Crystal; Symmetry; Case; Functional; Remark; Electron affinity (EA) [eV]; lab value
chalcopyrite CuInSe2; I-42d; (110) surface, 8.3 Å film; PBEsol+D3(BJ); -; 4.49; CuInSe2 (chalcopyrite, I-42d): electron affinity 4.7 eV
zinc-blende ClCu (110); -; 5.6 Å thick layer; PBE; -; 2.93; -
Li2N2Sn (11-20); P-3m1; 6.5 Å thick layer; r²SCAN; -; 3.39; -
ordered In0.5Ga0.5Se; -; two-dimensional (2D) nanosheet; r²SCAN; -; 3.96; -
beta-Ga2O3; C2/m; (100) surface, 17.9 Å film; PBE; -; 4.73; electron affinity 4 eV (single crystal, (100) face, photoemission spectroscopy)
zabuyelite (Li2CO3); C2/c; (001) surface, 8.7 Å film; PBEsol; -; 1.03; -
O4TaY (010); P2/c; 5.4 Å thick layer; LDA; -; 3.25; -
C3CaCd2N6 (010); C2/m; 5.3 Å thick layer; PBEsol; -; 2.82; -
Ge2Si3; C2/m; (001) surface, 5.4 Å film, hydrogen-capped; r²SCAN; -; 3.01; -
ordered Mg0.5Zn0.5O (11-20); P3m1; 9.9 Å thick layer; PBE; -; 3.73; -
BiClSe (001); Pnma; 15.0 Å thick layer; PBE+D4; -; 4.22; -
C2SiTi (11-20); R3m; 6.4 Å thick layer; PBE; -; 3.48; -
ClLi; -; (10-10)-cut slab, approximately 14 Å thick, with I on the outermost Cl sites; revPBE+D3(BJ); -; 1.73; -
GeSb4SnTe8; P2/m; two-dimensional (2D) nanosheet, 1 monolayer; r²SCAN; -; 4.12; -
rock-salt ClRb (001); -; 13.1 Å thick layer; PBE+D3; -; 1.19; ClRb (Fm-3m): electron affinity 0.5 eV (film, photoelectric yield with synchrotron radiation)
3R-MoS2; R3m; two-dimensional (2D) nanosheet, layer count 2; r²SCAN; doubtful; 4.21; MoS2 (P63/mmc): electron affinity 4 eV
BP; P6_3/mmc; two-dimensional (2D) nanosheet, 1 monolayer; vdW-DF-cx; -; 4.22; -
Ge4SSeTe2; Pm; sheet, 1 layer; r²SCAN; doubtful; 3.71; -
AlNaSi; -; (100)-cut slab, roughly 8 angstroms thick; PBE+D3(BJ); -; 3.22; -
GaInMgO4 (11-20); R3m; 5.1 Å thick layer; PBE; -; 4.31; -
beta-BiKS2 (11-20); -; 4.2 Å thick layer; PBEsol+D3(BJ); -; 2.04; -
BrO3Rb (11-20); R3m; 9.2 Å thick layer; PBEsol; -; 2.51; -
CSi5 (100); I-4m2; H-passivated thin film, t = 5.3 Å; PBE+D3; -; 3.71; -
SrSbSe3; -; sheet; MS2; -; 4.41; -
Y2Si2O7; -; (110) film, about 11 Å thick, with Se for the outermost O; LAK; -; 2.45; -
1T-CCl2Sc2; P-3m1; two-dimensional (2D) nanosheet, 1 monolayer; r²SCAN; -; 4.95; -
Al5GaN6; -; (10-10)-cut slab, thickness ≈ 9 Å, indexed as {11-20} in the underlying hexagonal cell, In substituted for the outermost Al; r²SCAN; -; 3.71; -
ScInN2; P4/mmm; (110) surface, 6.8 Å film; HSE06; -; 3.58; -
Hg2Mg2Te5Zn (010); Cm; 4.5 Å thick layer; PBEsol; -; 3.51; -
BaZnO2; P3121; (10-10) surface, 11.9 Å film; vdW-DF-C09; -; 1.66; -
BaSrF4; R-3m; (11-20) surface, 6.4 Å film; PBE; -; 0.98; -
clinopyroxene GeMgO3 (001); C2/c; 10.2 Å thick layer; PBE+D3; -; 3.65; -